Crystal; Symmetry; Case; Theory; Remark; Calculated bandgap energy [eV]; expt.
gallium selenide; -; two-dimensional (2D) nanosheet; HSE06@PBE; -; 2.96; -
titanium niobium nitride (Ti₂Nb₃N₅); P6̄m2, No. 187; -; DFT (PBEsol); -; 0.00; -
tungsten trioxide; P4̄2₁m, No. 113; at 8 GPa; r2SCAN meta-GGA; -; 1.45; WO3 (P21/c): band gap = 2.7 eV (n-type)
Cu₂Al₂Se₃Te; C2, No. 5; ε_[100] = +1.6%, uniaxial; HSE06 hybrid DFT; -; 1.93; -
lanthanum yttrium aluminum oxide (LaYAl₂O₆); I4̄2m, No. 121; -; optB86b-vdW; -; 3.71; -
ScAlN2; P4/mmm; -; DFT-LDA; -; 0.49; -
antimony; Im3̄m, No. 229; -; MS2; -; 0.00; Sb (amorphous): band gap = 0.1 eV
indium gallium oxide (InGa₃O₆); R3̄, No. 148; ordering with R3̄ symmetry, 12% of pairs unlike; DFT-LDA; -; 1.70; (In0.25Ga0.75)2O3 (alloy): band gap = 4.55 eV (film)
SnSrTi2O6; Amm2; -; mBJ; -; 1.90; -
YMg₃ intermetallic; Fm3̄m, No. 225; at 3 GPa; optB88-vdW; -; 0.00; -
IrMnO4; Cmmm; -; PW91; not the ground state; 0.00; -
magnesium arsenide; Pn3̄m, No. 224; under biaxial strain of +1.6% in the (001) plane; DFT-LDA; -; 0.49; unstrained Mg3As2 (cubic, Ia-3): band gap = 2.6 eV
lead iron niobium oxide (Pb₂FeNbO₆); P4/mmm, No. 123; under biaxial strain of -2.4% in the (001) plane; DFT (PBE); not the ground state; 0.00; unstrained PbFe0.5Nb0.5O3 (perovskite, Cm): band gap = 2.55 eV (powder, UV-Vis spectroscopy)
Cs2Pb2Cl3I3; P-4m2; at 1.5 GPa; r2SCAN+rVV10; -; 1.77; -
magnesium cadmium zinc oxide (MgCdZn₂O₄); Pm, No. 6; -; WC; -; 0.74; -
luzonite Ga3AlAs4; P-43m; at 6 GPa; DFT (PBEsol); -; 1.19; Ga0.75Al0.25As (alloy, F-43m): band gap = 1.81 eV (film, 300 K, direct, reflectivity)